Simulation summary

compound & symmetry & system & functional & remark & result & observed \\
\hline
SnGeO4 & Cmmm & -0.75% uniaxial strain along [010] & r2SCAN & - & cell volume per atom 11 Å³/atom & - \\
ordered Ga$_{0.5}$Al$_{0.5}$As$_{0.5}$Sb$_{0.5}$ & P3m1, No. 156 & biaxially strained by -2% in the (0001) plane & PBE+D4 & - & orientationally averaged effective hole mass (harmonic average) 0.143 m_0; energy difference ΔE with respect to the unstrained lattice 9.695 meV per atom; mean in-plane normal stress in the tension-positive convention -3.068 GPa & - \\
RhRu$_{3}$ & Pm$\bar{3}$m, No. 221 & - & r2SCAN & - & calculated E$_{g}$ 0.0 eV & - \\
AsBC$_{2}$ & Pmm2, No. 25 & biaxially strained by -1% in the (100) plane & LDA & - & density of states within about 0.2 eV of the Fermi energy 0.013 states/eV per atom; energy difference ΔE with respect to the unstrained lattice 3.942 meV per atom; mean in-plane normal stress in the tension-positive convention -6.899 GPa & - \\
ZnSO4 & I-4 & - & PBEsol & - & mass density 2.948 g/cc; avg. NN distance r$_{NN}$ 1.560 Å; unit cell dimension a 4.926 Å; c-axis length 7.493 Å; mean distance d$_{avg}$ of the 4 nearest atoms from the Zn site 1.939 Å & ZnSO4 (zinkosite, Pnma): density 3.883 g/cm³ (298 K) \\
In2GaAlN4 & I-4 & +1.5% biaxial strain in the (001) plane & GFN1-xTB (tight binding) & - & cell volume per atom 15 Å³/atom & - \\
BaBiIO$_{2}$ & Cmcm, No. 63 & - & r2SCAN+D3(BJ) & - & cell volume per atom 25 Å³/atom & volume 24.69 Å³/atom (diffraction) \\
stannous selenide & - & two-dimensional structure, in-plane strain: -2%, biaxial & PBE & - & calculated E$_{g}$ 0.7 eV & - \\
Cd$_{7}$Ge & P4/mmm, No. 123 & - & PET-OMat-S (machine-learned potential) & - & elastic stiffness coefficient c$_{44}$ 0.74 GPa; Poisson's ratio (Hill) 0.463 & - \\
Pt$_{2}$Se$_{4}$Te$_{2}$V & P$\bar{3}$m1, No. 164 & under 6 GPa pressure & LDA & - & magnetization M 0.2 μ_B/atom & - \\
TaNbS2Se2 & P3m1 & - & PBE+D3(BJ) & - & mass density 6.844 g/cc; avg. NN distance r$_{NN}$ 2.507 Å; unit cell dimension a 3.365 Å; c-axis length 12.27 Å; mean distance d$_{avg}$ of the 6 nearest atoms from the Nb site 2.529 Å & - \\
SnTe$_{8}$TiZr$_{2}$ & P2/m, No. 10 & - & PBE+D3(BJ) & - & cell volume per atom 29 Å³/atom & - \\
Mo$_{6}$PbSn & Pm$\bar{3}$, No. 200 & - & PBE & - & calculated E$_{g}$ 0.0 eV & - \\
N$_{2}$WZr & P$\bar{6}$m2, No. 187 & - & PBE & - & cell volume per atom 13 Å³/atom & - \\
ordered W$_{0.5}$Mo$_{0.5}$SSe & P$\bar{6}$m2, No. 187 & [1$\bar{1}$00] axis strained by +1.5%, remaining dimensions unchanged & PBE+D3(BJ) & doubtful & mean high-frequency relative permittivity 13.05; n$_{∞}$ (orientational average) 3.613 & - \\
ordered InSe$_{0.5}$S$_{0.5}$ & Pmn2$_{1}$, No. 31 & under 6 GPa pressure & GLLB-SC & - & CBM effective mass 0.24 m_0 & - \\